Simulation summary

With r²SCAN, we obtain for WSnS4 (space group Imma) (-2% biaxial strain in the (001) plane) a DOS near EF (about ±0.4 eV) of 0.375 states/eV per atom.

With GGA-PBEsol, we obtain for HfZnO3 (space group R32) a reciprocal of the direction-averaged inverse hole effective mass of 1.657 m₀.

Calculations on B2 TiAu (space group Pm-3m) with GGA-PBE yield a net magnetization of 0.49 μB per atom.

With r²SCAN, we obtain for In3GaP2As2 (space group Cm) (-1% uniaxial strain along [010]) a volume of 25.5 Å^3/atom.

With r²SCAN, we obtain for Ag2HOI (space group Pnma) (remark: without LO-TO splitting) a highest Γ-point phonon frequency of 3746 cm-1.

With MACE-MPA-0 (machine-learned potential), we obtain for NaMgAlSe3 (space group C2/c) a wavenumber of the lowest-lying optical phonon at the Brillouin zone centre (negative if imaginary) of -109.7 cm-1.

Calculations on AgTaO3 (space group R-3c) (-0.75% uniaxial strain along [0001]) with GGA-PBEsol yield an electron band mass of 0.45 m₀.

Calculations on HfCo2 (space group Fd-3m) with LDA yield a DOS near EF (about ±0.2 eV) of 1.333 states/eV per atom, a spin polarisation in the vicinity of the Fermi level of 0.85 % and a largest local magnetic moment (spin contribution) of 0.056 μB.

With MACE-MPA-0 (machine-learned potential), we obtain for MgCu3O4 (space group P3m1) a C44 of 19.59 GPa.

With GGA-PBE, we obtain for AlBN2 (space group P3m1) (-1% biaxial strain in the (0001) plane) a calculated band gap of 4.07 eV.

With GGA-PBEsol, we obtain for CeAgSb2 (space group P4/nmm) a formation energy from the elements of -0.67 eV/atom.

Experimentally, CdTe (P63mc) has a band gap of 1.47 eV (film, UV-Vis absorption). Calculations on hexagonal CdTe with PBE+D3(BJ) yield a calculated band gap of 0.61 eV.